Computed values

When CsBiF$_{4}$ (#166) is calculated with DFT (PBEsol), the volume is 19.5 Å³/atom.
We ran DFT-LDA on InS (P63/mmc) and found that its volume is 25.2 Å³/atom. In experiments on InS (Pnnm), the volume is 23.29 Å³/atom (diffraction).
When ordered CdS$_{0.6}$Se$_{0.2}$Te$_{0.2}$ (#44) (pressurized to 8 GPa) is calculated with PET-OMat-S+D3(BJ) (machine-learned potential), the volume is 24.6 Å³/atom.
When CoFe3 (C2/m) is calculated with MEAM (force field) (remark: doubtful), the volume is 11.6 Å³/atom.
We ran DFT (PBEsol) on In$_{2}$AlAsSb$_{2}$ (#156) and found that its volume is 30.5 Å³/atom.
When InGaPSb (I-4m2) is calculated with PET-OMAD-S (machine-learned potential), the volume is 26.8 Å³/atom.
When ordered W$_{0.5}$Mo$_{0.5}$C (#25) is calculated with DFT (PBEsol), the volume is 10.3 Å³/atom.
When rock-salt SnSe (#225) ((001)-plane biaxial strain: -2%) is calculated with DFT (PBE), the volume is 26.7 Å³/atom. When unstrained SnSe (Fm-3m) is measured, the volume is 27.27 Å³/atom (diffraction).
When Ga$_{2}$CS (#156) ((0001)-plane biaxial strain: +2%) is calculated with DFT-LDA, the volume is 16.0 Å³/atom.
When Pt$_{2}$BC$_{2}$ (#139) is calculated with SevenNet-l3i5 (machine-learned potential), the volume is 10.9 Å³/atom.
We ran PBE+U on PbMnF$_{5}$ (#15) and found that its volume is 17.2 Å³/atom.
We ran DFT (PBE) on trigonal Te and found that its volume is 34.6 Å³/atom. Measurements on Te (P3121) find a volume of 33.94 Å³/atom (diffraction).
When ScN (#194) (NiAs-type starting geometry) is calculated with DFT (PBE), the volume is 11.9 Å³/atom. In experiments on ScN (Fm-3m), the volume is 10.94 Å³/atom (diffraction).
When CTi2O6 (C2) is calculated with revPBE, the volume is 14.4 Å³/atom.
When Hf$_{2}$Zr$_{5}$N$_{7}$ (#12) ((010)-plane biaxial strain: -2.4%) is calculated with DFT (PBEsol), the volume is 11.3 Å³/atom.
When HfTiO4 (Pc) (-0.5% biaxial strain in the (010) plane) is calculated with DFT (PBEsol), the volume is 10.5 Å³/atom.
When α-CsPbI$_{3}$ (#221) (pressurized to 1 GPa) is calculated with DFT-LDA, the volume is 45.0 Å³/atom. Measurements on CsPbI3 (Pnma) at ambient pressure find a volume of 44.51 Å³/atom (295 K, diffraction).
When Ag$_{2}$Cu$_{3}$AuSn$_{2}$ (#6) ((001)-plane biaxial strain: -0.5%) is calculated with DFT (PBE), the volume is 17.0 Å³/atom.
We ran DFT (PBE) on AgInHf$_{2}$O$_{6}$ (#123) and found that its volume is 13.6 Å³/atom.
We ran MACE-MPA-0 (machine-learned potential) on FeO6SnSr2 (P4/mmm) and found that its volume is 13.0 Å³/atom.
When CoMnO$_{3}$ (#148) ((0001)-plane biaxial strain: -1.6%) is calculated with DFT (PBEsol) (remark: not the ground state), the volume is 9.2 Å³/atom.
We ran r2SCAN meta-GGA on NiSi$_{2}$ (#225) and found that its volume is 13.1 Å³/atom. In the lab, it shows a volume of 13.17 Å³/atom (diffraction).
We ran optB88-vdW on Re2S3Se (P3m1) and found that its volume is 18.7 Å³/atom.
We ran DFT (PBEsol) on antifluorite Rb2Se (Fm-3m) and found that its volume is 41.9 Å³/atom. Experimentally, it has a volume of 42.97 Å³/atom (diffraction).